{"compound": "Cu3Sn", "space_group": "P63/mmc", "system": "Ni substituting for Sn, 1 in 6", "method": "r²SCAN", "density of states within about 0.4 eV of the Fermi level [states/eV per atom]": 0.330}
{"compound": "yttrium orthoaluminate perovskite", "method": "HSE", "volume [Å³ per atom]": 10, "measured": "YAlO3 (P63/mmc): volume = 12.34 Å³/atom (diffraction)"}
{"compound": "(0001) Co3Al4 surface", "space_group": "R-3m", "system": "film 19.2 angstroms in thickness", "method": "GGA-PBEsol", "surface energy [J/m²]": 1.9}
{"compound": "TaNb3Se8", "space_group": "R3m", "method": "rev-vdW-DF2", "volume [Å³ per atom]": 22}
{"compound": "Sb4O2S2TeSe", "space_group": "Cm", "method": "rev-vdW-DF2", "volume [Å³ per atom]": 24}
{"compound": "BaNi4Ga6", "space_group": "P-6m2", "system": "neutral Ba-on-Ga antisite (11-fold site), 33-atom cell", "method": "r²SCAN", "mean outward shift of the defect site's first shell of neighbours [Å]": 0.201, "largest shift of a host atom [Å]": 0.274}
{"compound": "CuI3", "space_group": "P-1", "system": "neutral I vacancy (V(I)) (site 1 of 3), 32-atom host supercell, Cu-rich regime", "method": "r2SCAN+D3(BJ)-ATM", "remark": "doubtful: it includes the strain energy of another functional's geometry", "formation energy [eV]": 0.4}
{"compound": "(001) ullmannite-type IrBiSe surface", "system": "film 12.6 angstroms in thickness", "method": "HSE", "calculated band gap [eV]": 0.7}
{"compound": "Ni2Ag2In5Bi", "space_group": "P3m1", "method": "MS-PBEl", "density of states within about 0.4 eV of the Fermi level [states/eV per atom]": 0.420}
{"compound": "WMo3Ge5Si3", "space_group": "P4mm", "system": "neutral W vacancy (V(W)), simulation box of 48 atoms", "method": "r²SCAN", "mean outward shift of the defect site's first shell of neighbours [Å]": -0.034, "largest shift of a host atom [Å]": 0.078}
{"compound": "V13Cr3", "space_group": "Amm2", "system": "neutral vanadium on the Cr site (next to 1 Cr and 7 V), 32-atom host supercell, Cr-rich regime", "method": "LDA", "remark": "doubtful: it includes the strain energy of another functional's geometry", "formation energy [eV]": 0.0}
{"compound": "(010) Nb8Fe surface", "space_group": "Fmmm", "system": "film 4.8 angstroms in thickness", "method": "GGA-PBEsol", "density of states within about 0.2 eV of the Fermi level [states/eV per atom]": 1.212}
{"compound": "Sr2CuB2O6", "space_group": "P2_1/c", "system": "neutral Cu on the Sr site (Cu(Sr)), pure-element reservoirs, 44-atom supercell", "method": "r²SCAN", "formation energy [eV]": 7.1}
{"compound": "(11-20) GaAl3As2Sb2 surface", "space_group": "P3m1", "system": "film 6.3 angstroms in thickness", "method": "MS1", "electron affinity [eV]": 4.4}
{"compound": "Ta2Nb2Mn", "space_group": "I4/mmm", "method": "GGA-PBEsol", "elastic constant C33 [GPa]": 321.6, "elastic constant C44 [GPa]": 63.21, "Poisson's ratio (Hill average)": 0.348, "longitudinal speed of sound in a polycrystal [km/s]": 4.964, "transverse speed of sound in a polycrystal [km/s]": 2.397, "elastic Debye temperature [K]": 318.1}
{"compound": "Ga3AlAs2Sb2", "space_group": "C2", "system": "neutral As vacancy (V(As)) (next to 2 Al and 2 Ga), pure-element reservoirs, 48-atom supercell", "method": "r²SCAN", "remark": "doubtful", "formation energy [eV]": 3.7}
{"compound": "Ca3Ir2Ge4", "space_group": "C2/m", "method": "SevenNet-l3i5 (machine-learned potential)", "bulk modulus [GPa]": 70}
{"compound": "Co5Pt3Pd2", "space_group": "P4/mmm", "system": "Au substituting for Co (next to 4 Co, 4 Pd and 4 Pt), 10% Au", "method": "r²SCAN", "mean distance from the doped site to its 12 nearest neighbours [Å]": 2.762, "change in volume per atom [%]": 2.853}
{"compound": "BeCuAgCl4", "space_group": "I-4", "method": "r²SCAN", "bulk modulus [GPa]": 25}
{"compound": "Ca2BiAs", "space_group": "P4/mmm", "system": "neutral Bi on the As site (Bi(As)), simulation box of 32 atoms", "method": "LDA", "density of states within about 0.4 eV of the Fermi level [states/eV per atom]": 0.393}
{"compound": "(10-10) ZrTiN2 surface", "space_group": "P-3m1", "system": "film 9.0 angstroms in thickness", "method": "HSE", "work function [eV]": 3.7}
{"compound": "(100) YZrGe surface", "space_group": "P4/nmm", "system": "film 16.5 angstroms in thickness", "method": "GGA-PBEsol", "work function [eV]": 3.5}
{"compound": "Sc2Rh5P2", "space_group": "P4/mmm", "system": "neutral B interstitial, 36-atom cell, from the pure elements", "method": "GGA-PBEsol", "remark": "doubtful", "formation energy [eV]": 0.8}
{"compound": "Mg2Cd3Se2Te3", "space_group": "I-4m2", "system": "(100) surface, 4.5 Å film", "method": "HSE", "electron affinity [eV]": 3.5}